Calculated properties

- MnCl2 (C2/m): PBE net spin moment 0.0 μB per atom
- Nd4Zn3Al (Im-3m): r2SCAN theoretical density 6.60 g/cm^3, energy above the lowest-energy combination of other phases 22 meV atom⁻¹, electronic density of states at the Fermi level N(EF) 1.01 per eV per atom
- Sc2TcO5 (P42/m, No. 84): r2SCAN theoretical density 4.83 g/cm^3, energy above the lowest-energy combination of other phases 60 meV atom⁻¹, cohesive energy 6.54 eV per atom
- LiLu5Ti2O12 (P21/c, No. 14), compare: mixture: RPBE against the same mixture E_RPBE(compound) − E_RPBE(competing-phase mixture) 70 meV atom⁻¹
- LaFe4Al8 (I4/mmm): r2SCAN theoretical density 4.83 g/cm^3, energy above the lowest-energy combination of other phases -19 meV atom⁻¹, cohesive energy 4.28 eV per atom, electronic density of states at the Fermi level N(EF) 0.49 per eV per atom
- Ca2Mg3ZnP4 (Pm, No. 6): r²SCANh net spin moment 0.0 μB per atom
- K2AgSb (Cmcm, No. 63): r²SCAN+rVV10 atomic volume 33 Å³/atom [experiment: K2AgSb (C2221): volume = 33.97 Å³/atom (diffraction)]
- ZrP (Fm-3m, No. 225): r2SCAN heat of formation -1.5 eV per atom
- BeFe4S5 (P4/n, No. 85): r²SCAN+rVV10 max. atomic moment 3.12 μ_B, μ0M 0.00 T, E(lowest non-FM order) − E(FM) -218 meV per magnetic atom
- NdMg3 (R-3m, No. 166): PBE heat of formation -0.1 eV per atom
- NiAsTe (P213, No. 198): r²SCAN+rVV10 theoretical density 7.80 g/cm^3, energy above the lowest-energy combination of other phases 54 meV atom⁻¹, cohesive energy 3.71 eV per atom, electronic density of states at the Fermi level N(EF) 0.47 per eV per atom
- LaFeNi8Si4 (I4/mcm, No. 140): r2SCAN (remark: the magnetic order is undecided) max. atomic moment 2.21 μ_B, μ0M 0.16 T, unsigned degree of spin polarisation at EF 8 %, E(lowest non-FM order) − E(FM) 2.6 meV per magnetic atom
- Fe2OCl4·4H2O (P-42m, No. 111): r²SCAN+U+rVV10 net spin moment 0.0 μB per atom
- CsLiHfO3 (Cmcm, No. 63): HSE06 calculated minimum vertical gap between the valence and conduction bands 6.08 eV
- KNiCoSe3 (C2221): r2SCAN atomic volume 24 Å³/atom
- UWN2 (Pnma, No. 62): r2SCAN net spin moment 0.5 μB per atom
- Cs3NiSiO5 (Cc, No. 9): r²SCAN+U net spin moment 0.0 μB per atom
- Tl3NbS4 (I-43m, No. 217): r2SCAN theoretical density 6.00 g/cm^3, energy above the lowest-energy combination of other phases -58 meV atom⁻¹, cohesive energy 3.86 eV per atom
- Hf3Fe4Si4 (Immm, No. 71): PBE theoretical density 9.28 g/cm^3, energy above the lowest-energy combination of other phases 49 meV atom⁻¹, cohesive energy 5.86 eV per atom, electronic density of states at the Fermi level N(EF) 0.75 per eV per atom
- KRhSe2 (R-3m, No. 166): a Pourbaix diagram (r²SCAN+rVV10, with tabulated energies of ions and oxides) max. ΔG_pbx (pH 13, −0.7 to 0.7 V) 0.82 eV per atom
- BBr3 (P63/m, No. 176): r²SCAN+D4 theoretical density 3.36 g/cm^3, energy above the lowest-energy combination of other phases -391 meV atom⁻¹ [experiment: density = 3.41 g/cm³ (hexagonal, calculated from crystal structure)]
- Sr2YNbO6 (Fm-3m, No. 225): r2SCAN atomic volume 15 Å³/atom [experiment: Sr2YNbO6 (P21/c): volume = 14.05 Å³/atom (293 K, diffraction)]
- Rb2O (R-3m, No. 166): r²SCAN+rVV10 area-normalized exfoliation energy 10.8 meV/Å^2
- BiCuSe2 (R-3m, No. 166): r2SCAN theoretical density 7.97 g/cm^3, energy above the lowest-energy combination of other phases 119 meV atom⁻¹, cohesive energy 3.02 eV per atom